First-principles data

Compound & Symmetry & System & Theory & Remark & Result & experiment \\
\hline
HgZnS2 & P63mc & at 3 GPa & DFT-r2SCAN & - & m$_h$* (harmonic average over directions) 0.308 m_e & - \\
ordered CrSe$_{0.5}$Te$_{0.5}$ & P4mm & uniaxial [100] strain of +0.8% & rev-vdW-DF2 & - & cell length c 6.400 Å; ρ 6.383 g/cm³; mean nearest-neighbour (NN) spacing 2.471 Å; shortest bond length from Cr to its first coordination sphere 2.426 Å; longest center-to-vertex distance in the Cr coordination polyhedron 2.604 Å; average Poisson strain -0.392 % & - \\
AlCu & P4/mmm & ε$_{biax}$ = -1% in the (110) plane & DFT-r2SCAN & without LO-TO splitting & ω$_{max}$(Γ) 278 1/cm & - \\
tetragonal InTe & I4/mcm & - & PET-OMAD-S (machine-learned potential) & - & cell volume per atom 30.6 Å³/atom & InTe (Fm-3m): volume 29.22 Å³/atom (diffraction) \\
Ba2CoMoO6 & Fm-3m & at 5 GPa & DFT-r2SCAN & - & a-axis lattice constant 7.972 Å; ρ 6.889 g/cm³; mean nearest-neighbour (NN) spacing 2.119 Å; shortest bond length from O to its first coordination sphere 1.928 Å; longest center-to-vertex distance in the O coordination polyhedron 2.058 Å; (V − V$_0$)/V$_0$ -3.129 % & Ba2CoMoO6 (Fm-3m) at ambient pressure: a = 8.088 Å (295 K, powder X-ray diffraction) \\
AgInLi$_2$ & Fm$\bar{3}$m & - & DFT (LDA) & - & lowest zone-center optical phonon frequency (negative if imaginary) 104.2 1/cm & - \\
AsBrNaY & P4/mmm & ε$_{biax}$ = -2% in the (001) plane & optB88-vdW & - & strain-induced change in total energy 10.23 meV atom⁻¹; avg. in-plane stress (+ = tension) -3.451 GPa & - \\
CuBiSe2 & R3m & - & PET-OMat-S (machine-learned potential) & - & E$_{form}$ -0.12 eV/atom & CuBiSe2 (phase not stated): formation enthalpy -105.9 kJ/mol, or -0.2744 eV/atom (298 K, EMF) \\